Task: estimate the r²SCAN result for Na2MoO4 in Cmcm.
Answer: atomic volume 14.9 Å³ per atom
When Na2MoO4 (Fd-3m) is measured, the volume is 13.50 Å³/atom (298 K, diffraction).

Q: What does GGA-PBEsol give for NbPb2AlO6 in Pmm2?
A: The atomic volume is 12.2 Å³ per atom.

Task: estimate the SevenNet-l3i5 (machine-learned potential) result for SnMg2GeO6 in R3.
Answer: atomic volume 10.9 Å³ per atom

Q: What does r²SCAN give for Cr in Im-3m?
A: The atomic volume is 11.2 Å³ per atom.
As measured, it has a volume of 11.99 Å³/atom (diffraction).